DFT results

According to Boltzmann equation in r2SCAN+rVV10, α-MoO3 (Pnma) (temperature: 300) has an average κ_lat (r2SCAN+vdW, 300 K) of 7.9 W m-1 K-1, a lowest principal lattice thermal conductivity at 300 K from the phonon Boltzmann equation with r2SCAN force constants of 2.30 W m-1 K-1, a max/min LTC anisotropy at 300 K (DFT-r2SCAN + BTE) of 5.19, an average relative linewidth ⟨Γ/ω⟩ at 300 K from the r2SCAN phonon Boltzmann equation of 2.01 % and a wave-like tunneling fraction of the lattice thermal conductivity at 300 K from the Boltzmann transport equation with r2SCAN of 3.60 %.
At the r2SCAN meta-GGA level, Zr2CH2 (P-3m1) shows a net magnetic moment μ of 0.0 μB/atom.
At the r2SCAN meta-GGA level, Hf2Pt2InAs (I-42d) shows a B0 of 150 GPa.
According to r2SCAN+rVV10, Cs2NaNi3RhTe6 (R-3m) has a shear modulus of 19 GPa and an E-modulus of 48 GPa.
At the r2SCANh level, TlCuO (C2/c, monoclinic) shows a net magnetic moment μ of 0.0 μB/atom.
According to r2SCAN meta-GGA, Tl₂In₂Ga₂Te₉ (P4̄, tetragonal) has a formation energy per atom of -0.4 eV atom⁻¹.
At the r2SCANh level, HfZrO (Cmmm, orthorhombic) shows a net magnetic moment μ of 0.0 μB/atom.
According to r2SCAN meta-GGA, a (010) slab of NaC₆ (P2/m, monoclinic) has a vacuum work function of 2.8 eV.
At the r2SCAN meta-GGA level, Sc₂ZrC₄ (P4/mmm, tetragonal) shows a cell volume per atom of 12 Å3/atom.
At the r2SCAN meta-GGA level, Hf₂Ir₅Be₂Al (P4/mbm, tetragonal) shows a density of 16.40 g/cc, an energy above the convex hull of competing phases of -33 meV/atom, a cohesive energy Ec of 6.97 eV atom⁻¹ and an electronic density of states at the Fermi level N(EF) of 0.15 per eV per atom.
According to r2SCAN meta-GGA, a (010) slab of NaIn₃S₅ (Pbam, orthorhombic) has an ionization potential (IP) of 6.0 eV.
According to HSE06 hybrid DFT, LiZnSi₃N₅ (P2₁, monoclinic) has a calculated band gap of 5.0 eV.
At the r2SCAN meta-GGA level, a (312̄) slab of Sc₄TaN₅ (C2/m, monoclinic) shows a vacuum work function of 2.2 eV.
At the r2SCAN meta-GGA level, Dy2O3 (R-3c) shows a B0 of 153 GPa. Measurements on Dy2O3 (Ia-3) find a bulk modulus of 150 GPa (293 K).
At the AMSET without the carriers' screening of phonons (r2SCAN's bands fitted to HSE06's, with spin-orbit coupling) level, stibnite Sb2S3 (Pnma) shows a μh (AMSET, 600 K) of 4 cm² V⁻¹ s⁻¹, a maximum p-type power factor at 600 K from AMSET of 4.2 μW/(cm K²), an AMSET-predicted Seebeck coefficient α at nh = 10¹⁹ cm⁻³ and T = 600 K of 411 μV/K, a dimensionless figure of merit at 600 K, optimized over hole concentration, for an assumed phonon thermal conductivity of 0.20, an AMSET hole mobility along the second-best axis at 600 K of 4 cm² V⁻¹ s⁻¹ and a 1/τ_POP (holes, pure crystal, 600 K) of 356.7 per ps.
At the r2SCAN meta-GGA level, Ta₂NiRu₃Zn₂ (Pn3̄m, cubic) shows a cell volume per atom of 14 Å3/atom.
At the r2SCAN meta-GGA level, HfTa₃O₆ (R3̄, rhombohedral) shows a direction-averaged CLTE at 300 K (full QHA with r2SCAN) of 3.4 10⁻⁶/K and a percentage of the positive CTE contribution offset by negative-Grüneisen modes at 300 K (r2SCAN) of 10 %.
According to r2SCAN meta-GGA, La₂InF (P4/nmm, tetragonal) has a density of 6.19 g/cc, a cohesive energy Ec of 4.49 eV atom⁻¹ and an electronic density of states at the Fermi level N(EF) of 0.458 per eV per atom.
According to r2SCAN+U, zircon ScVO₄ has a B0 of 165 GPa. Experimentally, it has a bulk modulus of 178 GPa (zircon, 300 K, high-pressure powder XRD).
According to r2SCAN, calibrated, AlSb(BO3)2 (C2) has a ¹²¹Sb isomer shift of -5.53 mm/s.
According to r2SCAN meta-GGA, RhBe₂Al₄ (Cmcm, orthorhombic) has a net magnetic moment μ of 0.0 μB/atom.
According to r2SCAN+rVV10, BaSrPH (P21/c) has a pressure coefficient of the mean refractive index of 24.48 10⁻³ per GPa, a highest photoelastic stress coefficient of 17.04 per TPa, a max. AOFM for longitudinal acoustic waves of 30.54 10⁻¹⁵ s³/kg and a max. Brillouin FOM (n⁷p²/ρv) of 850 10⁻⁹ m² s/kg.
According to r2SCAN meta-GGA, Rb4K4Pt (I4/m) has a minimum plasma energy over polarizations of 2.02 eV, a principal plasma energy ratio ħω_p,mid/ħω_p,max of 0.56, a flat-surface solar absorptance of 43 %, a visible light transmission (VLT) at 200 nm film thickness of 2 %, a −ε′/ε″ (555 nm) of 0.55 and a reflectance at 555 nm of 35 %.
At the Meep, on r2SCAN+U level, CuPt₂O₄ (I4₁/a, tetragonal) shows a 193 nm extinction ratio as a wire-grid polarizer of 19.9 dB and a transmittance of the wire-grid polariser at a wavelength of 193 nm of 28 %.
According to r2SCAN with independent particles and HSE06's gap, Ga₆TeSe₄S₄ (Pmmn, orthorhombic) has a polarization anisotropy of the absorption onset of 1.19 eV, a high-frequency dielectric constant ε∞ in the independent-particle approximation of 6.16, a maximum theoretical power conversion efficiency (PCE) of a solar absorber layer 500 nm thick of 14.2 % and an absorption coefficient at 589 nm of 0.69 per μm.
According to r2SCAN+rVV10, CuCdSnGeSiAs5 (P1) (temperature: 300) has a κL along the highest-κ direction at 300 K (r2SCAN, BTE) of 7.56 W m-1 K-1, a mean κ_lat at 300 K with no phonon–isotope scattering (r2SCAN phonon BTE) of 7.47 W m-1 K-1, a r2SCAN BTE 4ph share of heat-carrying phonon scattering at T = 300 K of 9.5 %, a r2SCAN BTE mean free path Λ50 at 50% thermal conductivity accumulation at 300 K of 223.1 nm, an a-axis lattice thermal conductivity at 300 K (r2SCAN, phonon BTE) of 7.29 W m-1 K-1 and a lattice thermal conductivity along the b axis at 300 K (BTE, r2SCAN) of 7.33 W m-1 K-1.
According to r2SCAN meta-GGA, Nb₅MoB₁₂ (Pmmm, orthorhombic) (remark: the magnetic order is undecided) has a largest atomic magnetic moment of 0.34 Bohr magnetons, a saturation magnetization of 0.03 T, an absolute spin polarisation at the Fermi level of 5 % and an energy change from FM to the most stable non-FM ordering of 0.4 meV per magnetic atom.
At the r2SCAN+rVV10 level, SrB2O4 (P63/mcm) shows a density of 2.58 g/cc, an energy above the convex hull of competing phases of 183 meV/atom and a cohesive energy Ec of 6.46 eV atom⁻¹.
At the r2SCAN+DMFT at 600 K with no U on the anions and a fixed double counting level, KFe₂As₂ (I4/mmm, tetragonal) (double counting: fixed, bands: r2scan, kelvin: 600, wavelength: 5000) (remark: as a metal, which may be false) shows a calculated paramagnetic-state gap in the dynamical mean-field theory calculation of optical properties of 0.0 eV, a DMFT-calculated reflectivity R at λ = 5000 nm of 70 %, an α(5000 nm) from DMFT of 16.5 per μm, an optical spectral weight ratio SW_DMFT/SW_band (0.5 eV cutoff) of 74 %, a flat-surface solar absorptivity calculated by DMFT of 57 % and a T_vis of a 10 nm metal film from DMFT of 45 %. Measurements on KFe2As2 (I4/mmm) find a band gap of 0 eV (a metal, no gap).
At the r2SCAN meta-GGA level, LiNbWO₆ (R3, rhombohedral) shows a density of 6.02 g/cc, an energy above the convex hull of competing phases of 12 meV/atom and a cohesive energy Ec of 6.24 eV atom⁻¹.
According to r2SCAN meta-GGA, a (210) slab of ZnSb₂ (Pbca, orthorhombic) has a surface energy σ of 0.3 J m-2.
At the Boltzmann equation in r2SCAN level, LiCuTe (F4̄3m, cubic) (temperature: 300) shows a BTE-calculated mean phonon thermal conductivity κph at 300 K using the r²SCAN functional of 5.12 W m-1 K-1, a lowest principal lattice thermal conductivity at 300 K from the phonon Boltzmann equation with r2SCAN force constants of 5.12 W m-1 K-1, a max/min LTC anisotropy at 300 K (DFT-r2SCAN + BTE) of 1.00, a mean phonon Γ/ω (r2SCAN, 300 K) of 2.2 % and a wave-like tunneling fraction of the lattice thermal conductivity at 300 K from the Boltzmann transport equation with r2SCAN of 2.23 %.